Simulation summary

crystal & symmetry & method & remark & result & experimental value \\
\hline
LuNiC2 & Amm2 & HSE06 & - & lattice parameter a 3.470 Å; unit cell dimension b 4.445 Å; cell parameter along the c axis 5.949 Å & a = 3.45, b = 4.479, c = 5.986 Å (295 K, powder X-ray diffraction, on the paper's own axes) \\
Bi$_4$O$_9$B$_2$ & P2$_1$/c & RPBE & it relaxed far from the starting structure & enthalpy of formation -1.50 eV/atom & - \\